Computed values

ε-Ti2N in P42/mnm, -1.6% biaxial strain in the (001) plane by optB88-vdW -> density of states within about 0.2 eV of the Fermi level 0.503 states/eV per atom
Y2CoAl8 in P4/mmm, at 5 GPa by PBE -> change in volume -5.072 %
1T-SnSe2 in P-3m1 by r2SCAN -> computed band gap 0.61 eV [experimental value: band gap 1.02 eV]
Sr2RuSnO6 in P4/mmm by SevenNet-l3i5 (machine-learned potential) -> elastic constant C44 63.90 GPa
β-Si3N4 in P63/m, -1.5% (0001) biaxial strain by PET-MAD-S 1.6 (machine-learned potential) -> energy relative to the unstrained cell 8.014 meV/atom, mean in-plane stress, positive in tension -8.380 GPa
PdSe in P42/m, +1.5% (001) biaxial strain by PBE -> volume 20.8 Å³/atom [experimental value: unstrained PdSe (P42/mbc): volume 19.50 Å³/atom (153 K, diffraction)]
Mo3ReS4Se4 in P3m1, P = 4 GPa by LDA -> magnetic moment 0.00 μB/atom
MnFe3 in P4/mmm by revPBE -> density of states within about 0.2 eV of the Fermi level 0.940 states/eV per atom, mean Fermi velocity 2.580 10⁵ m/s, spin polarisation near the Fermi level 42.48 %, largest spin moment on one atom 2.343 μB
InGaCuO4 in R3m by PBEsol -> density 6.424 g/cm³, mean distance to the nearest neighbour 1.971 Å, lattice constant a 3.375 Å, lattice constant c 24.54 Å, mean distance from the Cu site to its 4 nearest neighbours 1.970 Å
In6WO12 in R-3, +4.5% (0001) biaxial strain by PET-OMat-S+D3(BJ) (machine-learned potential) -> volume 13.3 Å³/atom [experimental value: unstrained In6WO12 (R-3): volume 12.19 Å³/atom (diffraction)]
NbSi4C5 in P3m1 by MACE-MPA-0 (machine-learned potential) -> formation energy -0.14 eV/atom
SiO2 in P6222, -1% biaxial strain in the (10-10) plane by r2SCAN -> energy relative to the unstrained cell 2.119 meV/atom, mean in-plane stress, positive in tension -2.242 GPa
antifluorite K2PtCl6 in Fm-3m by LDA -> computed smallest direct gap 1.610 eV
CoFeNi6 in Fm-3m by PBEsol -> density 9.236 g/cm³, mean distance to the nearest neighbour 2.457 Å, lattice constant a 6.951 Å, mean distance from the Co site to its 12 nearest neighbours 2.457 Å
GaAs by PBE -> computed band gap 0.49 eV [experimental value: band gap 1.42 eV (sphalerite, 298 K)]
alpha-Ge3N4, +0.5% (0001) biaxial strain by LDA -> static dielectric constant 9.6 [experimental value: Ge3N4 (phase not stated): static permittivity 6.5 (film)]
SnSi5 in I-4m2, uniaxially strained by -3.6% along [100] by PBEsol -> lattice constant c 17.10 Å, density 3.305 g/cm³, mean distance to the nearest neighbour 2.382 Å, shortest distance from Sn to its first shell of neighbours 2.530 Å, longest distance from Sn to its first shell of neighbours 2.540 Å, mean transverse strain 0.825 %
Fe3Co4Ni2Si3 in P-3m1, -1% biaxial strain in the (0001) plane by PBE -> volume 11.0 Å³/atom
CeNi2Ga2 in I4/mmm by WC -> density of states within about 0.2 eV of the Fermi level 1.551 states/eV per atom, spin polarisation near the Fermi level 25.80 %
LiFe2ZnAs2 in P4mm by PBE -> computed band gap 0.00 eV
SiTeI2 in C2/m by rev-vdW-DF2 -> formation energy -0.10 eV/atom
Li2HfWO6 in R3, uniaxially strained by -1.5% along [0001] by PBE -> lattice constant a 5.231 Å, lattice constant c 13.73 Å, density 7.230 g/cm³, mean distance to the nearest neighbour 1.964 Å, shortest distance from Li to its first shell of neighbours 2.015 Å, longest distance from Li to its first shell of neighbours 2.267 Å
CdHg2Zn3O6 in Cm, +3% (100) biaxial strain, out-of-plane dimension fixed by LDA -> energy relative to the unstrained cell 17.54 meV/atom, mean in-plane stress, positive in tension 6.441 GPa
CoPdSi2 in P21, +1% (100) biaxial strain by PBEsol -> longest distance from Si to its first shell of neighbours 2.994 Å, strain normal to the (100) plane -1.152 %